Simulation summary

MACE-MPA-0+D3(BJ) (machine-learned potential) gives Hg$_4$TeSO$_8$ (P2, no. 3) an E$_{form}$ of -0.92 eV atom⁻¹.
DFT (LDA) predicts that a sheet of Hf$_2$VSe$_6$ (C2/m, no. 12) (1 layer thick) (remark: doubtful: it includes the strain energy of another functional's geometry) has an E$_{form}$ of -1.00 eV atom⁻¹.
In the lab, CdSe (P63mc) shows a formation enthalpy of -143.1 kJ/mol (α, 298.15 K, selected value from second and third law evaluations, vapour pressure and EMF). LAK predicts that cadmoselite (cadmium selenide) (remark: doubtful: it includes the strain energy of another functional's geometry) has an E$_{form}$ of -0.76 eV atom⁻¹.
Measurements on ZnTe (zincblende, F-43m) find a formation enthalpy of -120.5 kJ/mol (298 K). MACE-MPA-0+D3(BJ) (machine-learned potential) gives wurtzite zinc telluride an E$_{form}$ of -0.38 eV atom⁻¹.
DFT (LDA) predicts that K$_8$Sn$_3$SiO$_{12}$ (Pm, no. 6) has an E$_{form}$ of -2.07 eV atom⁻¹.
DFT-PBE predicts that orthorhombic SrCuO$_2$ has an E$_{form}$ of -1.73 eV atom⁻¹.
DFT-r2SCAN predicts that Al$_2$In$_2$BP$_5$ (Cm, no. 8) has an E$_{form}$ of -0.38 eV atom⁻¹.
PET-OMat-S (machine-learned potential) predicts that Fe2CoPt3Ni2 (Fmm2) has an E$_{form}$ of -0.10 eV atom⁻¹.
MACE-MPA-0+D3(BJ) (machine-learned potential) predicts that a sheet of WMoSe$_4$ (Pmma, no. 51) (1 layer thick) has an E$_{form}$ of -0.56 eV atom⁻¹.
PBE+D3(BJ) gives WReS2Se2 (Pm) an E$_{form}$ of -0.50 eV atom⁻¹.
revTPSS gives Pd$_3$Pt$_2$NiSi$_3$ (Pm, no. 6) (remark: doubtful: it includes the strain energy of another functional's geometry) an E$_{form}$ of -0.73 eV atom⁻¹.
In experiments on TiH2 (Fm-3m), the formation enthalpy is -130.3 kJ/mol, or -0.4502 eV/atom (reaction calorimetry with H2 gas at 323 K). DFT (LDA) gives δ-TiH2 (Fm-3m) (remark: doubtful: it includes the strain energy of another functional's geometry) an E$_{form}$ of -0.69 eV atom⁻¹.
When ZrO2 (baddeleyite, P21/c) is measured, the formation enthalpy is -1100.6 kJ/mol (298 K). DFT-PBE predicts that ferroelectric orthorhombic zirconia (remark: doubtful: it includes the strain energy of another functional's geometry) has an E$_{form}$ of -3.39 eV atom⁻¹.
When CaSiO3 (P-1) is measured, the formation enthalpy is -1631.5 kJ/mol, or -3.3819 eV/atom (wollastonite, 298 K, assessed for consistency with phase equilibria). DFT (LDA) gives β-calcium metasilicate (P-1, no. 2) (remark: doubtful: it includes the strain energy of another functional's geometry) an E$_{form}$ of -3.38 eV atom⁻¹.
SevenNet-0 (machine-learned potential) predicts that Al$_8$P$_7$Sb (Cm, no. 8) has an E$_{form}$ of -0.56 eV atom⁻¹.
DFT-PBE gives SrPbS$_2$O$_8$ (Pmc2$_1$, no. 26) an E$_{form}$ of -1.84 eV atom⁻¹.
PET-OMAD-S (machine-learned potential) gives Al$_3$NAs$_2$ (I-4m2, no. 119) an E$_{form}$ of -0.50 eV atom⁻¹.
DFT-PBEsol gives KNaAg$_4$S$_3$ (Cm, no. 8) an E$_{form}$ of -0.45 eV atom⁻¹.
DFT-PBEsol predicts that Ti3PdSi4 (Pm) has an E$_{form}$ of -0.65 eV atom⁻¹.
DFT-PBEsol gives a sheet of AlGaPBr an E$_{form}$ of -0.41 eV atom⁻¹.
optB88-vdW predicts that TiHfCN (Pm, no. 6) (remark: doubtful: it includes the strain energy of another functional's geometry) has an E$_{form}$ of -1.61 eV atom⁻¹.
Measurements on BP (phase not stated) find a formation enthalpy of -27.6 kcal/mol (298 K, crystalline, fluorine bomb calorimetry). DFT-PBE predicts that wurtzite boron phosphide (P6$_3$mc, no. 186) has an E$_{form}$ of -0.42 eV atom⁻¹.
PET-OMAD-S (machine-learned potential) gives Cd$_4$ZnSe$_5$ (Cm, no. 8) an E$_{form}$ of -0.58 eV atom⁻¹.
SevenNet-l3i5 (machine-learned potential) predicts that CsRb$_3$K$_2$Br$_6$ (Cmmm, no. 65) has an E$_{form}$ of -1.79 eV atom⁻¹.